{"compound": "Ag1 Mg5", "space_group": "Amm2, no. 38", "method": "phonons alone in r²SCAN, at 300 K", "mean free path of electrons at 300 K in r2SCAN, with any correction for spin-orbit coupling [nm]": 27.0, "phonon-limited resistivity at 300 K in r2SCAN, with any correction for spin-orbit coupling [μΩ cm]": 5.35}
{"compound": "C1 In1 Ti2", "space_group": "P6_3/mmc, no. 194", "method": "phonons alone in r²SCAN, at 300 K", "mean free path of electrons at 300 K in r2SCAN, with any correction for spin-orbit coupling [nm]": 18.3, "phonon-limited resistivity at 300 K [μΩ cm]": 11.87, "measured": "resistivity = 20 μΩ cm (polycrystal, 295 K)"}
{"compound": "C2 Ga1 V3", "space_group": "P6_3/mmc, no. 194", "method": "phonons alone in r²SCAN, at 300 K", "mean free path of electrons at 300 K in r2SCAN, with any correction for spin-orbit coupling [nm]": 5.3, "phonon-limited resistivity at 300 K in r2SCAN, with any correction for spin-orbit coupling [μΩ cm]": 27.96}
{"compound": "Ge1 La4 Te3", "space_group": "Cmmm, no. 65", "method": "the Boltzmann equation for a metal (on r²SCAN's electron-phonon coupling, with PBEsol's spin-orbit correction)", "mean free path of electrons at 300 K in r2SCAN, with any correction for spin-orbit coupling [nm]": 7.9, "phonon-limited resistivity at 300 K in r2SCAN, with any correction for spin-orbit coupling [μΩ cm]": 37.06, "resistivity at 300 K of a square wire 8 nm wide in r2SCAN, with any correction for spin-orbit coupling [μΩ cm]": 58.2, "Drude lifetime of the electrons at 300 K in r2SCAN, with any correction for spin-orbit coupling [fs]": 14.0, "ratio of the highest to the lowest resistivity by direction in r2SCAN, with any correction for spin-orbit coupling": 1.06, "phonon-limited resistivity at 300 K along the best direction in r2SCAN, with any correction for spin-orbit coupling [μΩ cm]": 35.97}
{"compound": "N3 Sc2 Zr1", "space_group": "P-3m1, no. 164", "method": "phonons alone in r²SCAN, at 300 K", "mean free path of electrons at 300 K in r2SCAN, with any correction for spin-orbit coupling [nm]": 9.7, "phonon-limited resistivity at 300 K in r2SCAN, with any correction for spin-orbit coupling [μΩ cm]": 18.02}
{"compound": "Ir1 O1 Y3", "space_group": "Cmcm, no. 63", "method": "the Boltzmann equation for a metal (on r²SCAN's electron-phonon coupling, with PBEsol's spin-orbit correction)", "mean free path of electrons at 300 K in r2SCAN, with any correction for spin-orbit coupling [nm]": 4.0, "phonon-limited resistivity at 300 K in r2SCAN, with any correction for spin-orbit coupling [μΩ cm]": 94.05, "resistivity at 300 K of a square wire 8 nm wide in r2SCAN, with any correction for spin-orbit coupling [μΩ cm]": 79.0, "Drude lifetime of the electrons at 300 K [fs]": 11.8, "ratio of the highest to the lowest resistivity by direction in r2SCAN, with any correction for spin-orbit coupling": 4.41, "phonon-limited resistivity at 300 K along the best direction in r2SCAN, with any correction for spin-orbit coupling [μΩ cm]": 63.47}
{"compound": "As4 Th1 Y3", "space_group": "Cmmm, no. 65", "method": "the Boltzmann equation for a metal (on r²SCAN's electron-phonon coupling, with PBEsol's spin-orbit correction)", "mean free path of electrons at 300 K in r2SCAN, with any correction for spin-orbit coupling [nm]": 15.6, "phonon-limited resistivity at 300 K in r2SCAN, with any correction for spin-orbit coupling [μΩ cm]": 17.77, "resistivity at 300 K of a square wire 8 nm wide in r2SCAN, with any correction for spin-orbit coupling [μΩ cm]": 38.2, "Drude lifetime of the electrons at 300 K [fs]": 19.9, "ratio of the highest to the lowest resistivity by direction in r2SCAN, with any correction for spin-orbit coupling": 1.06, "phonon-limited resistivity at 300 K along the best direction in r2SCAN, with any correction for spin-orbit coupling [μΩ cm]": 17.15}
{"compound": "beta-MoB2", "space_group": "R-3m, no. 166", "method": "phonons alone in r²SCAN, at 300 K", "mean free path of electrons at 300 K in r2SCAN, with any correction for spin-orbit coupling [nm]": 9.6, "phonon-limited resistivity at 300 K [μΩ cm]": 9.83, "measured": "MoB2 (hexagonal, P6/mmm): resistivity = 45 μΩ cm"}
{"compound": "Ac1 Ge2", "space_group": "I4_1/amd, no. 141", "method": "the Boltzmann equation for a metal (on r²SCAN's electron-phonon coupling, with PBEsol's spin-orbit correction)", "mean free path of electrons at 300 K in r2SCAN, with any correction for spin-orbit coupling [nm]": 3.7, "phonon-limited resistivity at 300 K [μΩ cm]": 69.76, "resistivity at 300 K of a square wire 8 nm wide in r2SCAN, with any correction for spin-orbit coupling [μΩ cm]": 89.2, "Drude lifetime of the electrons at 300 K in r2SCAN, with any correction for spin-orbit coupling [fs]": 5.4, "ratio of the highest to the lowest resistivity by direction in r2SCAN, with any correction for spin-orbit coupling": 1.08, "phonon-limited resistivity at 300 K along the best direction in r2SCAN, with any correction for spin-orbit coupling [μΩ cm]": 66.26}
{"compound": "Ge1 Sc1", "space_group": "Cmcm, no. 63", "method": "phonons alone in r²SCAN, at 300 K", "mean free path of electrons at 300 K in r2SCAN, with any correction for spin-orbit coupling [nm]": 8.3, "phonon-limited resistivity at 300 K [μΩ cm]": 21.77}
{"compound": "Ge1 Se2 Y3", "space_group": "Immm, no. 71", "method": "phonons alone in r²SCAN, at 300 K", "mean free path of electrons at 300 K in r2SCAN, with any correction for spin-orbit coupling [nm]": 11.6, "phonon-limited resistivity at 300 K [μΩ cm]": 20.01}
{"compound": "As2 Ca2 P3 Pd6", "space_group": "I4/mmm, no. 139", "method": "phonons alone in r²SCAN, at 300 K", "mean free path of electrons at 300 K in r2SCAN, with any correction for spin-orbit coupling [nm]": 4.4, "phonon-limited resistivity at 300 K [μΩ cm]": 37.33}
{"compound": "B3 Nb2", "space_group": "Cmcm, no. 63", "method": "phonons alone in r²SCAN, at 300 K", "mean free path of electrons at 300 K in r2SCAN, with any correction for spin-orbit coupling [nm]": 9.8, "phonon-limited resistivity at 300 K [μΩ cm]": 11.90}
{"compound": "ordered Hf0.8Ti0.2C", "space_group": "I4/m, no. 87", "method": "the Boltzmann equation for a metal (on r²SCAN's electron-phonon coupling, with PBEsol's spin-orbit correction)", "mean free path of electrons at 300 K in r2SCAN, with any correction for spin-orbit coupling [nm]": 20.9, "phonon-limited resistivity at 300 K in r2SCAN, with any correction for spin-orbit coupling [μΩ cm]": 17.21, "resistivity at 300 K of a square wire 8 nm wide in r2SCAN, with any correction for spin-orbit coupling [μΩ cm]": 45.0, "Drude lifetime of the electrons at 300 K [fs]": 25.32, "ratio of the highest to the lowest resistivity by direction in r2SCAN, with any correction for spin-orbit coupling": 1.05, "phonon-limited resistivity at 300 K along the best direction in r2SCAN, with any correction for spin-orbit coupling [μΩ cm]": 16.94}
{"compound": "fluorite-type PtSn2", "method": "the Boltzmann equation for a metal (on r²SCAN's electron-phonon coupling, with PBEsol's spin-orbit correction)", "mean free path of electrons at 300 K in r2SCAN, with any correction for spin-orbit coupling [nm]": 11.7, "phonon-limited resistivity at 300 K in r2SCAN, with any correction for spin-orbit coupling [μΩ cm]": 14.52, "resistivity at 300 K of a square wire 8 nm wide in r2SCAN, with any correction for spin-orbit coupling [μΩ cm]": 26.8, "Drude lifetime of the electrons at 300 K [fs]": 11.5, "ratio of the highest to the lowest resistivity by direction in r2SCAN, with any correction for spin-orbit coupling": 1.00, "phonon-limited resistivity at 300 K along the best direction in r2SCAN, with any correction for spin-orbit coupling [μΩ cm]": 14.52}
{"compound": "Ti5Al2C3", "space_group": "R-3m", "method": "phonons alone in r²SCAN, at 300 K", "mean free path of electrons at 300 K in r2SCAN, with any correction for spin-orbit coupling [nm]": 12.2, "phonon-limited resistivity at 300 K in r2SCAN, with any correction for spin-orbit coupling [μΩ cm]": 15.58}
{"compound": "C4 Ta5 Ti1", "space_group": "C2/m, no. 12", "method": "the Boltzmann equation for a metal (on r²SCAN's electron-phonon coupling, with PBEsol's spin-orbit correction)", "mean free path of electrons at 300 K in r2SCAN, with any correction for spin-orbit coupling [nm]": 6.9, "phonon-limited resistivity at 300 K in r2SCAN, with any correction for spin-orbit coupling [μΩ cm]": 36.20, "resistivity at 300 K of a square wire 8 nm wide in r2SCAN, with any correction for spin-orbit coupling [μΩ cm]": 42.3, "Drude lifetime of the electrons at 300 K in r2SCAN, with any correction for spin-orbit coupling [fs]": 14.9, "ratio of the highest to the lowest resistivity by direction in r2SCAN, with any correction for spin-orbit coupling": 3.38, "phonon-limited resistivity at 300 K along the best direction in r2SCAN, with any correction for spin-orbit coupling [μΩ cm]": 24.69}
{"compound": "Ni1 Si2 Y2 Zn1", "space_group": "Pmm2, no. 25", "method": "phonons alone in r²SCAN, at 300 K", "mean free path of electrons at 300 K in r2SCAN, with any correction for spin-orbit coupling [nm]": 5.9, "phonon-limited resistivity at 300 K [μΩ cm]": 30.31}
{"compound": "Ba1 Ge1 Pd1", "space_group": "P2_13, no. 198", "method": "phonons alone in r²SCAN, at 300 K", "mean free path of electrons at 300 K in r2SCAN, with any correction for spin-orbit coupling [nm]": 10.5, "phonon-limited resistivity at 300 K in r2SCAN, with any correction for spin-orbit coupling [μΩ cm]": 48.67}
{"compound": "Ge3 Hf5", "space_group": "P6_3/mcm, no. 193", "method": "the Boltzmann equation for a metal (on r²SCAN's electron-phonon coupling, with PBEsol's spin-orbit correction)", "mean free path of electrons at 300 K in r2SCAN, with any correction for spin-orbit coupling [nm]": 6.3, "phonon-limited resistivity at 300 K in r2SCAN, with any correction for spin-orbit coupling [μΩ cm]": 41.14, "resistivity at 300 K of a square wire 8 nm wide in r2SCAN, with any correction for spin-orbit coupling [μΩ cm]": 34.0, "Drude lifetime of the electrons at 300 K in r2SCAN, with any correction for spin-orbit coupling [fs]": 13.8, "ratio of the highest to the lowest resistivity by direction": 2.30, "phonon-limited resistivity at 300 K along the best direction [μΩ cm]": 25.62}
{"compound": "Hf1 Sb1", "space_group": "P2_13, no. 198", "method": "the Boltzmann equation for a metal (on r²SCAN's electron-phonon coupling, with PBEsol's spin-orbit correction)", "mean free path of electrons at 300 K in r2SCAN, with any correction for spin-orbit coupling [nm]": 8.7, "phonon-limited resistivity at 300 K in r2SCAN, with any correction for spin-orbit coupling [μΩ cm]": 23.18, "resistivity at 300 K of a square wire 8 nm wide in r2SCAN, with any correction for spin-orbit coupling [μΩ cm]": 43.2, "Drude lifetime of the electrons at 300 K in r2SCAN, with any correction for spin-orbit coupling [fs]": 13.7, "ratio of the highest to the lowest resistivity by direction in r2SCAN, with any correction for spin-orbit coupling": 1.00, "phonon-limited resistivity at 300 K along the best direction in r2SCAN, with any correction for spin-orbit coupling [μΩ cm]": 23.18}
{"compound": "CaGaSn", "space_group": "P63/mmc", "method": "the Boltzmann equation for a metal (on r²SCAN's electron-phonon coupling, with PBEsol's spin-orbit correction)", "mean free path of electrons at 300 K in r2SCAN, with any correction for spin-orbit coupling [nm]": 23.3, "phonon-limited resistivity at 300 K in r2SCAN, with any correction for spin-orbit coupling [μΩ cm]": 45.68, "resistivity at 300 K of a square wire 8 nm wide in r2SCAN, with any correction for spin-orbit coupling [μΩ cm]": 101.2, "Drude lifetime of the electrons at 300 K in r2SCAN, with any correction for spin-orbit coupling [fs]": 37.8, "ratio of the highest to the lowest resistivity by direction in r2SCAN, with any correction for spin-orbit coupling": 1.43, "phonon-limited resistivity at 300 K along the best direction in r2SCAN, with any correction for spin-orbit coupling [μΩ cm]": 36.49}
{"compound": "Si2 Ta1 Ti2", "space_group": "P4/mbm, no. 127", "method": "the Boltzmann equation for a metal (on r²SCAN's electron-phonon coupling, with PBEsol's spin-orbit correction)", "mean free path of electrons at 300 K in r2SCAN, with any correction for spin-orbit coupling [nm]": 9.9, "phonon-limited resistivity at 300 K in r2SCAN, with any correction for spin-orbit coupling [μΩ cm]": 19.22, "resistivity at 300 K of a square wire 8 nm wide in r2SCAN, with any correction for spin-orbit coupling [μΩ cm]": 30.0, "Drude lifetime of the electrons at 300 K in r2SCAN, with any correction for spin-orbit coupling [fs]": 21.2, "ratio of the highest to the lowest resistivity by direction": 1.61, "phonon-limited resistivity at 300 K along the best direction [μΩ cm]": 14.37}
{"compound": "Au1 Pt1", "space_group": "R-3m, no. 166", "method": "the Boltzmann equation for a metal (on r²SCAN's electron-phonon coupling, with PBEsol's spin-orbit correction)", "mean free path of electrons at 300 K in r2SCAN, with any correction for spin-orbit coupling [nm]": 20.0, "phonon-limited resistivity at 300 K [μΩ cm]": 5.85, "resistivity at 300 K of a square wire 8 nm wide in r2SCAN, with any correction for spin-orbit coupling [μΩ cm]": 13.0, "Drude lifetime of the electrons at 300 K in r2SCAN, with any correction for spin-orbit coupling [fs]": 22.2, "ratio of the highest to the lowest resistivity by direction in r2SCAN, with any correction for spin-orbit coupling": 1.10, "phonon-limited resistivity at 300 K along the best direction in r2SCAN, with any correction for spin-orbit coupling [μΩ cm]": 5.48, "measured": "Au0.5Pt0.5 (alloy): resistivity = 43.5 μΩ cm (quenched single-phase solid solution, approximate maximum near 50% Au)"}